Pd3Ni3Ta2 (P21/m) | r²SCAN | V/N: 13.7 Å³/atom
Ga3RbTe4 (Pbam) | r2SCAN+rVV10 | V/N: 33.0 Å³/atom
SrHf18C4N17 (C2/m) | r²SCAN | V/N: 13.2 Å³/atom
TaOsO6 (Fm-3m) | r²SCAN | V/N: 13.8 Å³/atom
Mg2InGaI6 (P21/m) | r2SCAN+rVV10 | V/N: 34.8 Å³/atom
SnSrSi5N8 (Pmn21) | HSE06 | V/N: 12.1 Å³/atom
Sn3Pt4Tb6 (I4/mcm) | r²SCAN | V/N: 24.2 Å³/atom
ZrAg3 (I4/mmm) | r²SCAN | V/N: 18.4 Å³/atom
Be2MgS3 (Cc) | r²SCAN | V/N: 16.9 Å³/atom
Li3Nb2VO6 (Cmcm) | r²SCAN | V/N: 9.1 Å³/atom
La2BeO4 (P-6m2) | r2SCAN+rVV10 | V/N: 15.0 Å³/atom
bismuth copper oxyselenide (P4/nmm) | r²SCAN | V/N: 17.3 Å³/atom
GaAuMg (P-62m) | r²SCAN | V/N: 17.7 Å³/atom [measured: volume = 17.62 Å³/atom (296 K, diffraction)]
Ti5N4 (P-3m1) | r²SCAN | V/N: 10.4 Å³/atom
PtMo2N (P63/mmc) | r²SCAN | V/N: 12.7 Å³/atom
Cs4N2H4S (P4/mbm) | r2SCAN+rVV10 | V/N: 27.4 Å³/atom
zinc silicon nitride (P3m1) | HSE06 | V/N: 9.1 Å³/atom
stannite HgCu2SiTe4 | r2SCAN+rVV10 | V/N: 27.5 Å³/atom
BeCN2 (P-1) | r²SCAN | V/N: 9.6 Å³/atom
Au3CuHf4 (Pmm2) | r²SCAN | V/N: 18.7 Å³/atom
Rh4Ni6Ac5B10C5 (I-4m2) | r²SCAN | V/N: 12.8 Å³/atom
Y2Se3 (Pnma) | r2SCAN+rVV10 | V/N: 24.4 Å³/atom
Sn2Zn7Na2As8 (P-4m2) | r2SCANh | V/N: 22.2 Å³/atom
Sc8Te7 (I4/mmm) | r2SCAN+rVV10 | V/N: 25.8 Å³/atom